Simulation summary

Task: estimate the GGA-PBEsol result for Al2ScPd2 in C2/m.
Answer: formation enthalpy -0.80 eV atom⁻¹

Task: estimate the PET-OMAD-S (machine-learned potential) result for Pd5Pt intermetallic in No. 123 (remark: without LO-TO splitting).
Answer: highest-frequency Γ mode without LO–TO splitting 226 cm-1

Q: What does HSE give for Ru3Al5 in P4mm?
A: The calculated bandgap is 0.00 eV.

Q: What does PBEsol+D3(BJ)+SOC give for FrCdCl3 in Pm-3m (+2.25% shear strain between [110] and [001])?
A: The ΔE vs. the undeformed cell is 0.676 meV per atom and the shearing stress (τ) is 0.350 GPa.

Task: estimate the MACE-MPA-0 (machine-learned potential) result for In2Cu2IrPdZr2 in No. 115.
Answer: lowest zone-centre optic mode frequency (negative when imaginary) -29.04 cm-1

Task: estimate the SevenNet-l3i5 (machine-learned potential) result for SrPdMg intermetallic in No. 187.
Answer: GH 9.69 GPa, VRH Young's modulus 26.76 GPa, elastic stiffness coefficient c11 59.88 GPa, elastic stiffness coefficient c12 48.51 GPa, elastic stiffness coefficient c13 28.03 GPa and elastic stiffness coefficient c33 36.19 GPa

Q: What does AM05 give for NiAu2In4 intermetallic in No. 166?
A: The DOS within ~0.2 eV of EF is 0.419 states/eV per atom.

Task: estimate the r²SCAN result for Al3InBN5 in No. 160.
Answer: formation enthalpy -0.92 eV atom⁻¹

In the lab, unstrained Ga2S3 (Cc) shows a volume of 21.34 Å³/atom (294 K, diffraction).
Q: What does r²SCAN give for hexagonal Ga2S3 in P61 (+1% biaxial strain in the (11-20) plane)?
A: The cell volume per atom is 22.3 A^3/atom.

Q: What does MACE-MPA-0 (machine-learned potential) give for sodium palladium hydride (NaPd2H) in No. 227 (remark: without LO-TO splitting)?
A: The highest-frequency Γ mode without LO–TO splitting is 1235 cm-1.

Task: estimate the GGA-PBEsol result for Hf3Nb3Pd2 intermetallic in No. 71.
Answer: DOS within ~0.4 eV of EF 0.899 states/eV per atom, GH 34.33 GPa, VRH Young's modulus 95.96 GPa, highest Γ-point phonon frequency of the simulation cell 214.2 cm-1, Poisson's ratio from the Hill-averaged bulk and shear moduli 0.398 and isotropic aggregate VP 4.138 km/s

Task: estimate the GGA-PBEsol result for Cu2HgSnSe2Te2 in Fmm2 (-1% uniaxial strain along [010]).
Answer: calculated bandgap 0.00 eV